Calculated properties

Within PBEsol0, monoclinic Zn6SSe2Te3 (Pm) is found to have a calculated band gap of 2.48 eV.
monoclinic Rb2LuScS4 (P2/m) was studied in DD-RSH-CAM+SOC, where its calculated band gap equals 3.67 eV.
Within DFT-HSE06, Mo6RuCo (Pm-3) (on the lattice of V6RuCo) is found to have a calculated band gap of 0.00 eV.
rhombohedral Zn2Mg2SeTe3 (R3m) (-2% uniaxial strain along [11-20]) was studied in GW (G0W0@r²SCAN), where its calculated band gap equals 2.72 eV.
rhombohedral Ga5Al2SbAs6 (R3m) was studied in HISS+SOC, where its calculated band gap equals 0.70 eV.
Ga2AlBP4 (R3m) (on the lattice of Ga2AlBAs4) was studied in DFT-HSE06, where its calculated band gap equals 1.33 eV.
Within DFT-r2SCAN, rhombohedral KBiSe2 (R3m) (at 4.5 GPa) is found to have a calculated band gap of 1.49 eV. Experiment gives KBiSe2 (R-3m) at ambient pressure a band gap of 1.09 eV (powder, diffuse reflectance).
Within DFT-HSE06, CsKIn2O2 (Cm) is found to have a calculated band gap of 1.24 eV.
trigonal NaCaLaF6 (P3) (-1% biaxial strain in the (0001) plane) was studied in DFT-r2SCAN, where its calculated band gap equals 7.49 eV.
Within LAK, rhombohedral Al4C3 (R-3m) (+2.4% uniaxial strain along [11-20]) is found to have a calculated band gap of 1.57 eV. Experimentally, unstrained Al4C3 (R-3m) has a band gap of 3.0 eV (approximate value).
Within DFT-HSE06, L12 TiIr3 (Pm-3m) (-1% biaxial strain in the (111) plane) is found to have a calculated band gap of 0.00 eV.
monoclinic InGaBSb3 (Cm) was studied in DFT-PBEsol, where its calculated band gap equals 0.00 eV.
Within r²SCAN+D3(BJ), chalcopyrite AgInS2 (I-42d) (-4.5% biaxial strain in the (001) plane) is found to have a calculated band gap of 0.81 eV. When unstrained AgInS2 (tetragonal chalcopyrite, I-42d) is measured, the band gap is 1.87 eV.
Within DD-r²SCANH, cubic MgZn3O4 (P-43m) (at 6 GPa) is found to have a calculated band gap of 4.02 eV. In experiments on Mg0.25Zn0.75O (alloy, wurtzite, P63mc), the band gap is 3.8 eV (film, 300 K, optical absorption).
Within HSE12, Sr2Fe2OS2Br2 (I4/mmm) (remark: doubtful) is found to have a calculated band gap of 1.15 eV.
Within DFT-PBEsol, orthorhombic KGaH2 (Cmcm) is found to have a calculated band gap of 1.19 eV.